First-principles data

Compound & Space group & System & measured & Functional & Calculated band gap [eV] \\
\hline
rhombohedral cobalt scandium chloride (CoSc7Cl12) & R-3 & - & - & HSE & 0.57 \\
orthorhombic ruthenium osmium germanide (RuOsGe3) & Pbcn & - & - & r2SCAN+rVV10 & 0.80 \\
YAG (Y3Al5O12) & Ia-3d & - & band gap = 6.5 eV (garnet, 298 K) & HSE & 6.25 \\
monoclinic In3SeBr3 & P2_1 & - & - & r2SCAN+rVV10 & 1.56 \\
hexagonal calcium tungsten arsenide (CaWAs2) & P6_3/mmc & - & - & r²SCAN & 0.15 \\
tetragonal lithium strontium niobium oxide (Li2SrNb2O7) & I4/mmm & - & - & HSE & 3.02 \\
hexagonal sodium magnesium arsenide (NaMgAs) & P6_3mc & - & - & HSE & 1.40 \\
trigonal thallium mercury zinc sulfide (Tl2HgZnS4) & P3m1 & - & - & HSE & 0.89 \\
cubic thallium iron fluoride (Tl3FeF6) & Fm-3m & - & - & r2SCAN+U & 2.63 \\
triclinic Rb2AtI6Br & P1 & - & - & an optimally tuned hybrid with spin-orbit coupling & 2.85 \\
tetragonal Hf-Ag compound HfAg2 & I4/mmm & - & - & GGA-PBEsol & 0.00 \\
monoclinic La2ZnTiO6 (lanthanum zinc titanate) & P2_1/c & - & band gap = 3.9 eV (powder, diffuse reflectance) & r²SCAN & 3.36 \\
Li4ScTaO6 & Immm & - & - & GW (G0W0 from r2SCAN) & 5.90 \\
orthorhombic calcium lutetium oxide (CaLu2O4) & Pnma & - & - & HSE & 5.35 \\
orthorhombic RhAsO4 & Cmcm & - & - & HSE & 2.08 \\
cubic calcium zirconium oxide (Ca6ZrO8) & Fm-3m & start: r²SCAN & - & GW (G0W0 from r2SCAN) & 6.76 \\
rhombohedral silver copper gallium oxide (AgCuGa2O4) & R-3m & - & - & HSE & 1.66 \\
monoclinic lithium copper uranium oxide (Li3CuUO5) & Cm & - & - & r²SCAN & 0.41 \\
Rb2AgAuBr6 & C2/m & - & - & HSE & 0.82 \\
orthorhombic potassium lithium bromide (KLi2Br3) & Cmc2_1 & - & - & HSE & 5.59 \\
hexagonal Bi3(TeO6)(BO3) & P6_3 & - & - & HSE & 4.03 \\
cubic rubidium lithium aluminum hydride (Rb2LiAlH6) & Fm-3m & - & - & HSE & 3.31 \\
B2 VRu & Pm-3m & - & band gap = 0 eV (CsCl type, a metal, no gap) & r2SCAN+rVV10 & 0.00 \\
monoclinic RbIO3 (rubidium iodate) & Cc & - & RbIO3 (R3m): band gap = 4.0 eV (powder) & r²SCAN & 3.65 \\